DFT results

Within MACE-MPA-0 (machine-learned potential), Pt2In3Ga (space group P-4m2) (uniaxial [100] strain of +2%) is found to have a volume of 21.8 Å³ per atom.
Within DFT (PBEsol), InScZnO4 (space group R3m) (uniaxial [1-100] strain of +3%) is found to have a volume of 12.7 Å³ per atom.
gamma-Ge3N4 (space group Fd-3m) was studied in PET-OMAD-S (machine-learned potential), where its volume equals 9.9 Å³ per atom.
HgAlO2 (space group R-3m) was studied in PET-MAD-S 1.6 (machine-learned potential), where its volume equals 11.5 Å³ per atom.
In experiments on SiC (R3m), the volume is 10.33 Å³/atom (diffraction). Within GFN1-xTB (tight binding), SiC (space group P3m1) is found to have a volume of 11.8 Å³ per atom.
Within DFT (PBE), CuV2O6 (space group C2/m) is found to have a volume of 12.9 Å³ per atom.
NbP (space group Fm-3m) was studied in MACE-MPA-0 (machine-learned potential), where its volume equals 15.2 Å³ per atom.
SnGe3Si8 (space group P3m1) was studied in DFT (PBEsol), where its volume equals 21.8 Å³ per atom.
In the lab, unstrained CdGa2Se4 (I-4) shows a volume of 25.28 Å³/atom (diffraction). defect chalcopyrite CdGa2Se4 (space group I-4) (-3% biaxial strain in the (001) plane) was studied in DFT (PBEsol), where its volume equals 24.6 Å³ per atom.
Within SCAN, SnPbGe2 (space group P-4m2) is found to have a volume of 29.8 Å³ per atom.
Within PET-OMat-S (machine-learned potential), CsOs2S6 (space group Fd-3m) is found to have a volume of 25.3 Å³ per atom.
Within DFT (PBEsol), Sr2ZrTiO6 (space group Pmm2) is found to have a volume of 13.1 Å³ per atom.
Ga3BSb4 (space group R3m) was studied in DFT-LDA, where its volume equals 25.2 Å³ per atom.
Within DFT (PBEsol), MgZn3O4 (space group Pmm2) (uniaxial [100] strain of -0.8%) is found to have a volume of 11.9 Å³ per atom.
WVO4 (space group Cmmm) (at p = 8 GPa) was studied in RPBE, where its volume equals 10.5 Å³ per atom.
Within PBE+D3(BJ), ZrSeTe (space group P3m1) (remark: doubtful) is found to have a volume of 26.5 Å³ per atom.
Within DFT-LDA, L11 NiCu is found to have a volume of 10.4 Å³ per atom.
Within DFT (PBEsol), Sn4S7Te (space group R3m) is found to have a volume of 24.2 Å³ per atom.
AuAg2Cd (space group Fm-3m) was studied in DFT (PBEsol), where its volume equals 17.4 Å³ per atom.
Experimentally, Se (P21/c) has a volume of 29.81 Å³/atom (299 K, diffraction). Within PBE+D3(BJ), Se (space group Pbam) is found to have a volume of 22.0 Å³ per atom.
MnCoNi2 (space group Pmmm) (uniaxial [100] strain of +1%) was studied in SevenNet-0 (machine-learned potential), where its volume equals 11.2 Å³ per atom.
Within r2SCAN meta-GGA, TaCrN2 (space group P4/mmm) is found to have a volume of 10.1 Å³ per atom.
Co4HfZrSi4 (space group Cmmm) (at p = 2.5 GPa) was studied in DFT (PBE), where its volume equals 13.3 Å³ per atom.
Measurements on GeO2 (P3221) find a volume of 13.53 Å³/atom (diffraction). α-quartz GeO2 (space group P3_221) was studied in DFT (PBEsol), where its volume equals 13.6 Å³ per atom.
Within PET-OMAD-S (machine-learned potential), Hf2Zr2N3 (space group R3m) (biaxial ε∥ = -1.5%, (10-10) plane) is found to have a volume of 13.0 Å³ per atom.
Within PET-OMat-S (machine-learned potential), BaGe4 (space group I4/mmm) is found to have a volume of 25.2 Å³ per atom.
ScNbVMo (space group Pm) (uniaxial [100] strain of +0.75%) was studied in DFT (PBE), where its volume equals 17.1 Å³ per atom.
Within PET-OMAD-S (machine-learned potential), LaY5O9 (space group Cm) (biaxial ε∥ = -0.8%, (001) plane) is found to have a volume of 13.9 Å³ per atom.
When FeB4 (Pnnm) at ambient pressure is measured, the volume is 7.28 Å³/atom (diffraction). oP10-FeB4 (at p = 10 GPa) was studied in RPBE, where its volume equals 7.0 Å³ per atom.
Within SevenNet-0 (machine-learned potential), AuScTi2O6 (space group Pmm2) is found to have a volume of 12.7 Å³ per atom.
In the lab, Ta (P-421m) shows a volume of 18.41 Å³/atom (diffraction). Within r2SCAN meta-GGA, face-centered cubic Ta is found to have a volume of 18.7 Å³ per atom.
YScAlN3 (space group Amm2) (at p = 12 GPa) was studied in r2SCAN meta-GGA, where its volume equals 11.3 Å³ per atom.